Simulation summary

Calculations on alpha-Bi with r²SCAN yield a volume of 37 Å³ per atom. In experiments on it, the volume is 35.38 Å³/atom (diffraction).

With PBE, we obtain for LaAlO3 in I4/mcm (+1% biaxial strain in the (001) plane) an energy relative to the unstrained cell of 2.047 meV/atom and a mean in-plane stress, positive in tension of 3.135 GPa.

With PBE, we obtain for cubic ordered GeSe0.25S0.75 in Pm-3m a volume of 21 Å³ per atom.

With PBEsol, we obtain for an isolated sheet of Sb2Te3 a lattice constant a of 4.237 Å, a mean distance to the nearest neighbour of 3.012 Å and a height between the outermost atoms of 7.342 Å.

Calculations on monoclinic TiTaMo4 in P2/m with r²SCAN yield a volume of 16 Å³ per atom.

With r²SCAN, we obtain for trigonal Mg3Sb2 in P-3m1 (+0.5% (11-20) biaxial strain) an energy relative to the unstrained cell of 0.328 meV/atom and a mean in-plane stress, positive in tension of 0.409 GPa.

With RPBE, we obtain for rhombohedral Hf2NbN2 in R3m (remark: doubtful: the average over energy may be far from the value at the Fermi level itself, and can even change the other way) a density of states within about 0.2 eV of the Fermi level of 0.373 states/eV per atom.

With r²SCAN, we obtain for Sn3Ge2 in P4/mbm (+0.5% uniaxial strain along [110]) a volume of 24 Å³ per atom.

Calculations on tetragonal GeBiSbS4 in I-4m2 with LDA yield a volume of 23 Å³ per atom.

With PBEsol, we obtain for rhombohedral La2PbSnO6 in R-3 (remark: doubtful: it includes the strain energy of another functional's geometry) an energy of formation of -2.5 eV per atom.

With PBEsol, we obtain for orthorhombic Ir3Co in Cmmm (+2.25% biaxial (001) strain at constant perpendicular cell length) a net moment of 0.0 μB per atom.

Calculations on TiN in P63/mmc with PBE yield an energy of formation of -1.6 eV per atom. As measured, TiN (Fm-3m) has a formation enthalpy of -338.1 kJ/mol (298 K).

With PBE+D3(BJ), we obtain for monoclinic ordered MoS0.25Se1.75 in Pm (uniaxial [100] strain of +2.4%, laterally clamped) a mean distance to the nearest neighbour of 2.500 Å, a shortest distance from Se to its first shell of neighbours of 2.524 Å and a longest distance from Se to its first shell of neighbours of 2.553 Å.

Calculations on orthorhombic Mg3SnSe2Te2 in Pmmm (+0.75% [001] uniaxial strain) with PET-OMAD-S (machine-learned potential) yield a volume of 25 Å³ per atom.

With PBE, we obtain for 1H-CaAlSi in P-6m2 (+0.5% (0001) biaxial strain) a lattice constant a of 4.226 Å, a lattice constant c of 4.361 Å, a density of 2.342 g/cm³, a mean distance to the nearest neighbour of 2.717 Å, a shortest distance from Ca to its first shell of neighbours of 3.272 Å and a longest distance from Ca to its first shell of neighbours of 3.272 Å. In the lab, unstrained CaAlSi (hexagonal 1H, flat AlSi planes, P-6m2) shows a = 4.196, c = 4.414 Å (single crystal, synchrotron x-ray and neutron diffraction).

Calculations on monoclinic ordered Cd0.5Mg0.5Se in Cm with MACE-MPA-0 (machine-learned potential) yield an energy of formation of -0.9 eV per atom.